Computed values

Task: estimate the r2SCAN+rVV10 result for Cs$_{2}$KBiBr$_{6}$ (space group I4/m).
Answer: volume per atom 39.7 Å³/atom

Q: What does r²SCAN give for K$_{2}$Na$_{2}$Zn$_{3}$F$_{10}$ (space group I4/mmm)?
A: The volume per atom is 13.2 Å³/atom.

Task: estimate the HSE result for Cs$_{2}$TlInF$_{6}$ (space group Fm$\bar{3}$m).
Answer: volume per atom 21.8 Å³/atom

Task: estimate the r2SCAN+U result for LiGeSbO4 (space group P21).
Answer: volume per atom 14.6 Å³/atom

Q: What does r²SCAN give for KNi$_{4}$Al$_{2}$As$_{2}$ (space group P4/mmm)?
A: The volume per atom is 16.3 Å³/atom.

Q: What does r2SCAN+rVV10 give for Na$_{3}$Fe$_{4}$O$_{8}$ (space group P1)?
A: The volume per atom is 13.5 Å³/atom.

Q: What does GGA-PBE give for MnAlSi (space group F222)?
A: The volume per atom is 12.2 Å³/atom.

Q: What does GGA-PBE give for BiCdSe$_{2}$Br (space group Pnma)?
A: The volume per atom is 28.7 Å³/atom.
In experiments on it, the volume is 27.14 Å³/atom (293 K, diffraction).

Task: estimate the r²SCAN result for Cs$_{2}$NaFe$_{3}$O$_{6}$ (space group P2$_{1}$).
Answer: volume per atom 16.9 Å³/atom

Task: estimate the HSE result for Cs$_{2}$Ag$_{2}$ZrTe$_{4}$ (space group C222).
Answer: volume per atom 38.0 Å³/atom
Measurements on it find a volume of 35.74 Å³/atom (diffraction).

Task: estimate the r²SCAN result for RbMnSe$_{2}$ (space group I$\bar{4}$m2).
Answer: volume per atom 28.4 Å³/atom

Q: What does GGA-PBE give for CrHfTaO$_{6}$ (space group Fdd2)?
A: The volume per atom is 12.9 Å³/atom.

Q: What does GGA-PBE give for Rb$_{2}$Ni$_{3}$S$_{4}$ (space group Fmmm)?
A: The volume per atom is 23.4 Å³/atom.

Task: estimate the GGA-PBEsol result for Ag$_{2}$AuIn$_{6}$ (space group I4/mmm).
Answer: volume per atom 23.5 Å³/atom

Task: estimate the r2SCAN+rVV10 result for TlFeO2 (space group R-3c).
Answer: volume per atom 15.6 Å³/atom

Q: What does r²SCAN give for UMnSi$_{3}$ (space group I4mm)?
A: The volume per atom is 16.1 Å³/atom.

Task: estimate the r2SCAN+rVV10 result for Tl2LaLuO4 (space group P2/m).
Answer: volume per atom 17.8 Å³/atom

Task: estimate the r²SCAN result for Mn$_{9}$Be$_{4}$Ga$_{3}$ (space group P4/mmm).
Answer: volume per atom 12.0 Å³/atom

Task: estimate the GGA-PBE result for Y3Mg4Al2 (space group P-62m).
Answer: volume per atom 24.6 Å³/atom

Task: estimate the r²SCAN result for Sm$_{4}$Mg$_{13}$Ni$_{4}$Cd$_{3}$ (space group Cmmm).
Answer: volume per atom 21.3 Å³/atom

Task: estimate the r²SCAN result for Cu$_{5}$Cd$_{2}$O$_{8}$ (space group Immm).
Answer: volume per atom 13.5 Å³/atom

Task: estimate the GGA-PBE result for Li$_{2}$CuAl (space group F$\bar{4}$3m).
Answer: volume per atom 13.8 Å³/atom

Task: estimate the r²SCAN result for K$_{2}$TlFe$_{3}$O$_{6}$ (space group P1).
Answer: volume per atom 17.5 Å³/atom

Q: What does GGA-PBE give for CsMnGeTe$_{4}$ (space group I222)?
A: The volume per atom is 44.5 Å³/atom.